DFT results

Calculations on trigonal ordered Ge$_{0.75}$Si$_{0.25}$ (P3m1) (shear strain of +5.4% between the [1$\bar{1}$00] and [0001] directions) with GFN1-xTB (tight binding) yield an energy difference ΔE with respect to the unstrained lattice of 6.037 meV atom⁻¹ and a stress in shear of 1.508 GPa. Calculations on Mg4Ta2Se9 (P-3c1) with MACE-MPA-0 (machine-learned potential) yield an E$_{f}$ of -0.9 eV atom⁻¹. Calculations on InB2AlN4 (P3m1) with MACE-MPA-0 (machine-learned potential) yield a bulk modulus K of 213 GPa. Calculations on cubic lanthanum aluminium oxide ((001) biaxial strain, ε = +1.6%) with PBE yield an energy difference ΔE with respect to the unstrained lattice of 6.351 meV atom⁻¹ and an avg. in-plane stress (+ = tension) of 5.397 GPa. Calculations on orthorhombic InN$_{3}$ScY (Imm2) with HSE06 (remark: doubtful: it includes the strain energy of another functional's geometry) yield a total energy with respect to the C2/m configuration with 71% unlike-atom pairs of -13.99 meV atom⁻¹. Calculations on cubic titanium (Fm$\bar{3}$m) with PBE yield a c$_{44}$ of 55.88 GPa, a Poisson's ratio (Hill) of 0.365, a longitudinal acoustic velocity (polycrystalline average) of 5.753 km/s, a S-wave velocity of the polycrystalline material of 2.651 km/s and a Debye temperature Θ$_{D}$ from the average sound velocity of 342.4 K. In the lab, Ti (P63/mmc) shows a Poisson's ratio of 0.321 (isotropic), a longitudinal speed of sound of 6.05 km/s (iodide titanium crystal bar), a transverse speed of sound of 3.1 km/s (isotropic) and a Debye temperature of 403 K (polycrystal, from elastic constants, from room-temperature ultrasonic velocities). Calculations on periclase (magnesium monoxide) ((111) biaxial strain, ε = +1.2%) with PW91 yield a computed E$_{g}$^dir of 4.273 eV. Experiment gives unstrained MgO (magnesia, Fm-3m) a band gap of 7.8 eV. With r²SCAN, we obtain for a two-dimensional crystal of indium(II) selenide an EA of 3.6 eV.